Task: estimate the MS2 result for hexagonal Sc3LuN4 in P-6m2, No. 187.
Answer: electron effective mass 0.35 m0

Task: estimate the DFT-PBEsol result for monoclinic B5P2AsBi2 in C2, No. 5.
Answer: atomic volume 14.9 Å³/atom

Q: What does DFT-PBEsol give for orthorhombic Ru2YLaGe2Si4 in Amm2, No. 38?
A: The calculated E_gap is 0.00 eV.

Task: estimate the mBEEF result for La2CuC in Immm (remark: doubtful: it includes the strain energy of another functional's geometry).
Answer: E_f -0.13 eV atom⁻¹

Task: estimate the r2SCAN+SOC result for orthorhombic IrW in Cmmm, No. 65.
Answer: atomic volume 15.0 Å³/atom
In experiments on IrW (Pmma), the volume is 14.78 Å³/atom (diffraction).

Task: estimate the DFT (r2SCAN) result for trigonal Al2ZrSr2BaO9 in P-3m1, No. 164 (-0.5% biaxial strain in the (0001) plane).
Answer: cell parameter a 5.547 Å, c-axis lattice parameter 6.879 Å, calculated density 5.451 g/cm^3, mean nearest-neighbour distance 2.087 Å, shortest Zr nearest-neighbour distance 2.071 Å and longest Zr–X distance (X = first-shell neighbor) 2.071 Å

Task: estimate the DFT-PBEsol result for hexagonal titanium mononitride (TiN) in P-6m2, No. 187.
Answer: atomic volume 9.6 Å³/atom
When TiN (Fm-3m) is measured, the volume is 9.51 Å³/atom (diffraction).

Task: estimate the AM05 result for Sr2YScPt4Zn2 in C222.
Answer: atomic volume 21.4 Å³/atom

Task: estimate the PET-MAD-S 1.6 (machine-learned potential) result for hexagonal TiZrSi in P-62m, No. 189.
Answer: bulk elastic modulus 116 GPa

Task: estimate the DFT (r2SCAN) result for cubic GaAgPdHf in F-43m, No. 216.
Answer: E_f -0.40 eV atom⁻¹

Task: estimate the hybrid DFT (HSE06) result for monoclinic AlAcLi2Se3S in Cm, No. 8.
Answer: E_f -1.63 eV atom⁻¹

Task: estimate the LDA (VWN) result for hexagonal Ga2Rh3Ca in P6/mmm, No. 191 (on the lattice of LaRh3Ga2) (remark: doubtful).
Answer: density of states within about 0.2 eV of the Fermi energy 0.536 states/eV per atom

Task: estimate the PET-OMat-S (machine-learned potential) result for CdGa2 in I41/amd.
Answer: max. Γ phonon freq. (computed cell) 213.3 cm⁻¹

Task: estimate the DFT-PBEsol result for MnZnP2O7 in C2.
Answer: calculated density 4.031 g/cm^3, mean nearest-neighbour distance 1.634 Å, cell parameter a 6.566 Å, lattice constant b 8.392 Å, c-axis lattice parameter 4.521 Å and lattice parameter β (conventional cell) 103.3 deg

Task: estimate the DFT-PBEsol result for rhombohedral PbVO2 in R-3m, No. 166 (+2% uniaxial strain along [11-20]).
Answer: atomic volume 14.3 Å³/atom

Task: estimate the PBEsol+DMFT result for InGeCrF6 in P3.
Answer: calculated E_gap 2.35 eV

Task: estimate the hybrid DFT (HSE06) result for Sc3P2Se in Immm (on the lattice of Sc3As2Se) (remark: without LO-TO splitting).
Answer: highest optical phonon frequency at Γ 311 cm⁻¹

Task: estimate the DFT (r2SCAN) result for monoclinic PbCaBa2Te4 in P2/m, No. 10.
Answer: avg. NN distance at the Pb site (6 neighbors) 3.308 Å

Task: estimate the rVV10 result for monoclinic YLa3TeSe3At4 in Cm, No. 8.
Answer: E_f -1.63 eV atom⁻¹

Task: estimate the hybrid DFT (HSE06) result for MgScIrPt in F-43m (remark: doubtful).
Answer: density of states within about 0.2 eV of the Fermi energy 0.218 states/eV per atom

Q: What does DFT (r2SCAN) give for YAl2 in P6/mmm (+2% biaxial strain in the (0001) plane, other dimensions held) (remark: doubtful)?
A: The E(ε) − E(0) is 10.86 meV atom⁻¹.

Task: estimate the hybrid DFT (HSE06) result for tetragonal Al2Co2Ti in I4/mmm, No. 139 (at 4 GPa) (remark: doubtful: it relaxed to a cell whose proportions differ from the given one's by over 8%).
Answer: lowest ω_opt(Γ) (< 0 if imaginary) 174.0 cm⁻¹

Task: estimate the hybrid DFT (HSE06) result for hexagonal AuAgNa2Te2 in P-6m2, No. 187.
Answer: E_f -0.62 eV atom⁻¹

Q: What does GW (G₀W₀@r2SCAN) give for trigonal Sn2ZrS3Se3 in P3m1, No. 156 (+1.5% uniaxial strain along [11-20])?
A: The calculated E_gap is 1.38 eV.